DFT results

Q: What does r²SCAN give for SrTaO$_3$ (space group I4/mcm) (uniaxial [110] strain of +1%)?
A: The lattice constant a is 5.724 Å, the lattice constant c is 8.069 Å, the density is 7.953 g/cm³, the mean distance to the nearest neighbour is 2.171 Å, the shortest distance from O to its first shell of neighbours is 2.017 Å and the longest distance from O to its first shell of neighbours is 2.039 Å.

Task: estimate the r²SCAN result for Cd$_3$Zn$_2$Te$_5$ (space group Cm) ((100)-plane biaxial strain: -1.6%).
Answer: lattice constant a 15.01 Å, lattice constant b 4.423 Å, lattice constant c 10.87 Å, density 5.769 g/cm³, mean distance to the nearest neighbour 2.691 Å and shortest distance from Zn to its first shell of neighbours 2.627 Å

Task: estimate the HSE result for Mg2SnO4 (space group Cmc21).
Answer: lattice constant a 3.000 Å, lattice constant b 9.905 Å, lattice constant c 10.04 Å, density 5.151 g/cm³ and mean distance to the nearest neighbour 2.050 Å
As measured, Mg2SnO4 (Fd-3m) has a density of 4.74 g/cm³.

Task: estimate the r²SCAN result for AgCu$_2$Al (space group Pm) (uniaxial [010] strain of +1.2%).
Answer: lattice constant a 4.505 Å, lattice constant b 2.813 Å, lattice constant c 8.957 Å, density 7.856 g/cm³, mean distance to the nearest neighbour 2.576 Å and shortest distance from Cu to its first shell of neighbours 2.519 Å

Q: What does GGA-PBEsol give for RbCrTeO$_6$ (space group P312) (at p = 5 GPa)?
A: The lattice constant a is 5.082 Å, the lattice constant c is 5.717 Å, the density is 4.689 g/cm³, the mean distance to the nearest neighbour is 1.956 Å, the shortest distance from Te to its first shell of neighbours is 1.939 Å and the longest distance from Te to its first shell of neighbours is 1.939 Å.

Q: What does HSE give for Ca$_2$ScBiO$_6$ (space group Fm-3m)?
A: The lattice constant a is 8.151 Å, the density is 5.276 g/cm³ and the mean distance to the nearest neighbour is 2.205 Å.

Q: What does r²SCAN give for Sr$_4$O$_2$TeSe (space group Amm2)?
A: The lattice constant a is 7.124 Å, the lattice constant b is 4.215 Å, the lattice constant c is 14.45 Å, the density is 4.509 g/cm³ and the mean distance to the nearest neighbour is 2.633 Å.

Task: estimate the GGA-PBEsol result for Hf$_2$TiCrN$_4$ (space group Pmm2) ((100)-plane biaxial strain: -0.8%).
Answer: lattice constant a 3.101 Å, lattice constant b 4.359 Å, lattice constant c 6.029 Å, density 10.45 g/cm³, mean distance to the nearest neighbour 2.121 Å and shortest distance from N to its first shell of neighbours 2.062 Å

Task: estimate the HSE result for Sr$_2$MgH$_6$ (space group P-3m1).
Answer: lattice constant a 5.466 Å, lattice constant c 4.189 Å, density 3.150 g/cm³, mean distance to the nearest neighbour 2.081 Å, shortest distance from H to its first shell of neighbours 1.944 Å and longest distance from H to its first shell of neighbours 1.944 Å
Experiment gives it a = 5.561, c = 4.171 Å (293 K, powder diffraction).

Task: estimate the r2SCAN+D3(BJ) result for Mo$_3$S$_2$Se$_4$ (space group P3m1).
Answer: lattice constant a 3.256 Å, lattice constant c 19.78 Å, density 6.108 g/cm³ and mean distance to the nearest neighbour 2.485 Å

Task: estimate the r²SCAN result for Pd2AgCu2In (space group P-6m2).
Answer: lattice constant a 4.373 Å, lattice constant c 5.511 Å, density 10.24 g/cm³, mean distance to the nearest neighbour 2.601 Å, shortest distance from In to its first shell of neighbours 2.525 Å and longest distance from In to its first shell of neighbours 2.875 Å

Q: What does r2SCAN+D3(BJ) give for PdNb$_2$S$_6$ (space group C2/m) (uniaxial [010] strain of -1%)?
A: The lattice constant a is 11.83 Å, the lattice constant b is 3.243 Å, the lattice constant c is 9.958 Å, the density is 4.669 g/cm³, the mean distance to the nearest neighbour is 2.398 Å and the shortest distance from Pd to its first shell of neighbours is 2.330 Å.